crystal & symmetry & system & theory & remark & result & experiment \\
\hline
Zn4SSe3 & Pm & - & PBE0@PBE & - & calculated E$_g$ (direct) 3.299 eV & - \\
WMoN2 & P-3m1 & -1.5% biaxial strain in the (0001) plane & PBEsol & - & volume per atom 9.7 A^3/atom & - \\
ZrWC$_2$ & P$\bar{6}$m2 & - & PBEsol & - & lattice parameter along the a axis 3.034 Å; unit cell dimension c 5.776 Å; density ρ 10.79 g cm⁻³; avg. NN distance r$_{NN}$ 2.231 Å; shortest Zr–X distance (X in the first shell) 2.356 Å; maximum first-shell bond length around zirconium 2.356 Å & - \\
β-SnSe & Cmcm & - & LAK & - & calculated band gap 0.56 eV & SnSe (orthorhombic (GeS-type, Pnma)): band gap = 0.89 eV (single crystal, 300 K, optical absorption) \\
CoNiF4 & Cmmm & +1.2% biaxial strain in the (001) plane & PBEsol & - & largest local magnetic moment (spin contribution) 2.607 μ_B & - \\
In$_2$Ga$_2$SbAs$_3$ & R3m & - & optB88-vdW & - & ΔH$_f$ -0.20 eV atom⁻¹ & - \\
α-Sn & - & - & GFN1-xTB (tight binding) & - & H$_V$ (empirical estimate) 2.425 GPa; aggregate compressional wave velocity V$_P$ 3.742 km s⁻¹; transverse elastic wave velocity in the polycrystal 1.675 km s⁻¹; elastic-constant Debye temperature T$_D$ 172.9 K & Debye temperature = 210 K (gray); Sn (I41/amd): Knoop hardness = 0.0706 GPa (polycrystal, 25 g load), longitudinal speed of sound = 3.32 km/s (298 K), transverse speed of sound = 1670 m/s, or 1.67 km/s (298 K, rolled) \\
Ge$_2$Si & I$\bar{4}$m2 & (110)-plane biaxial strain: +2%, cell clamped out of plane & PBEsol & doubtful & electron effective mass 0.12 m₀ & - \\
BiSbSeTe$_2$ & R3m & +1.5% (0001) biaxial strain & PET-OMAD-S+D3(BJ) (machine-learned potential) & - & energy relative to the unstrained structure 2.102 meV/atom; average in-plane stress (σ$_{xx}$ + σ$_{yy}$)/2 (tensile > 0) 0.788 GPa & - \\
AgIn$_2$Sn$_2$ & I4mm & -0.75% (001) biaxial strain & r2SCAN & - & calculated band gap 0.00 eV & - \\
ZnSe & F$\bar{4}$3m & at the lattice parameters of ZnS & GW (G0W0@PBE) & - & calculated E$_g$ (direct) 3.148 eV & unstrained ZnSe (wurtzite, P63mc): band gap = 2.8 eV (300 K, direct) \\
Zr$_2$CN & P4/mmm & - & PBEsol & without LO-TO splitting & highest phonon wavenumber at q = 0 (without LO–TO splitting) 523 cm^-1 & - \\
hexagonal VSi$_2$ & - & -4.5% (10$\bar{1}$0) biaxial strain & RPBE & - & near-Fermi-level density of states (DOS, window half-width ≈ 0.2 eV) 0.496 states/eV per atom & - \\
Mo$_2$S$_3$Se & P$\bar{6}$m2 & - & optB88-vdW & - & calculated band gap 0.17 eV & Mo2S3Se (alloy, P63/mmc): optical gap = 1.79 eV (1 layer, photoluminescence) \\
MnGa & P2$_1$3 & - & r2SCAN & - & magnetic moment per atom 1.48 μB per atom & - \\
TiSi & Cmmm & uniaxial [010] strain of +2% & PBEsol & without LO-TO splitting & highest phonon wavenumber at q = 0 (without LO–TO splitting) 365 cm^-1 & - \\